{"formula": "NbSn3S8", "case": "sheet", "xc": "r2SCAN meta-GGA", "D(E) averaged from about 0.2 eV below to about 0.2 eV above EF [states/eV per atom]": 0.351}
{"formula": "tetragonal HfNi2Si2", "sg": "I4/mmm, No. 139", "case": "-1% uniaxial deformation along [001]", "xc": "DFT (PBEsol)", "atomic volume [Å^3/atom]": 13.2}
{"formula": "tetragonal ordered Hf0.5Zr0.5O2", "sg": "P-4m2, No. 115", "case": "+3% uniaxial deformation along [001]", "xc": "DFT (PBEsol)", "electron effective mass m* [mₑ]": 0.98}
{"formula": "tetragonal CaPbRu2O6", "sg": "I-42m, No. 121", "xc": "SevenNet-l3i5 (machine-learned potential)", "E_f [eV atom⁻¹]": -1.33}
{"formula": "orthorhombic HfNb3O8", "sg": "Immm, No. 71", "xc": "BLYP", "D(E) averaged from about 0.4 eV below to about 0.4 eV above EF [states/eV per atom]": 0.561}
{"formula": "delafossite AgInO2", "case": "(0001) in-plane biaxial strain of +1%", "xc": "HSE06@PBE", "computed band gap Eg [eV]": 1.53, "measured": "unstrained AgInO2 (3-layer polytype, R-3m): band gap 2.1 eV (powder, diffuse reflectance)"}
{"formula": "orthorhombic CdP2", "sg": "Pna21, No. 33", "xc": "PET-OMat-S (machine-learned potential)", "wavenumber of the lowest-lying optical phonon at the Brillouin zone centre (negative if imaginary) [1/cm]": 56.79}
{"formula": "Mg4GeSiO8", "sg": "I-4", "xc": "SevenNet-0 (machine-learned potential)", "stiffness matrix element C44 [GPa]": 61.72}